{"compound": "HfTaGaC (hafnium tantalum gallium carbide)", "space_group": "No. 164", "system": "(11-20)-plane biaxial strain: +0.5%", "method": "r²SCAN", "softest optical mode frequency at q = 0 (negative if unstable) [cm-1]": 57.60}
{"compound": "CaGeTe2", "space_group": "No. 6", "method": "GGA-PBEsol", "softest optical mode frequency at q = 0 (negative if unstable) [cm-1]": 43.52}
{"compound": "In3AlSbAs3", "space_group": "No. 25", "method": "DFT-LDA", "softest optical mode frequency at q = 0 (negative if unstable) [cm-1]": 49.43}
{"compound": "MgHgZn2Se4", "space_group": "P-4m2", "system": "-4.5% biaxial strain in the (001) plane", "method": "r²SCAN", "softest optical mode frequency at q = 0 (negative if unstable) [cm-1]": 18.91}
{"compound": "B19 WIr", "system": "(010)-plane biaxial strain: -2.25%", "method": "rVV10", "softest optical mode frequency at q = 0 (negative if unstable) [cm-1]": 100.2}
{"compound": "BeHgGe2P4", "space_group": "I-4", "method": "GGA-PBEsol", "softest optical mode frequency at q = 0 (negative if unstable) [cm-1]": 72.69}
{"compound": "TiNH", "space_group": "F-43m", "method": "HSE12", "softest optical mode frequency at q = 0 (negative if unstable) [cm-1]": 126.6}
{"compound": "PbMoF6 (lead molybdenum fluoride)", "space_group": "No. 148", "method": "SevenNet-0 (machine-learned potential)", "softest optical mode frequency at q = 0 (negative if unstable) [cm-1]": 73.05}
{"compound": "intermetallic HfPtNiZn", "space_group": "No. 216", "method": "DFT-LDA", "softest optical mode frequency at q = 0 (negative if unstable) [cm-1]": 113.0}
{"compound": "intermetallic BaPtInSn2", "space_group": "No. 44", "method": "PET-OMAD-S (machine-learned potential)", "softest optical mode frequency at q = 0 (negative if unstable) [cm-1]": 48.84}
{"compound": "intermetallic HfTiPd", "space_group": "No. 129", "method": "GGA-PBEsol", "softest optical mode frequency at q = 0 (negative if unstable) [cm-1]": 78.34}
{"compound": "M-type LuTaO4", "space_group": "C2/c", "method": "r²SCAN", "softest optical mode frequency at q = 0 (negative if unstable) [cm-1]": 103.0, "mean electronic dielectric constant ε∞": 4.406, "directionally averaged long-wavelength refractive index": 2.099, "lab value": "LuTaO4 (M'-type fergusonite, P2/a, P2/c): electronic permittivity = 4.18 (ceramic, 300 K, infrared reflectivity fit)"}
{"compound": "V4CrNi", "space_group": "P4/mmm", "method": "r²SCAN", "softest optical mode frequency at q = 0 (negative if unstable) [cm-1]": 104.5}
{"compound": "Ba3Sb2O8", "space_group": "No. 166", "system": "(0001)-plane biaxial strain: +2.4%", "method": "r²SCAN", "softest optical mode frequency at q = 0 (negative if unstable) [cm-1]": -49.44}
{"compound": "BaCoAsO6", "space_group": "No. 149", "system": "at the lattice parameters of BaRhAsO6", "method": "HSE", "softest optical mode frequency at q = 0 (negative if unstable) [cm-1]": 81.74}
{"compound": "InAlSb2 (indium aluminum antimonide)", "space_group": "No. 160", "system": "uniaxially strained by +0.8% along [11-20]", "method": "GGA-PBEsol", "softest optical mode frequency at q = 0 (negative if unstable) [cm-1]": 28.40}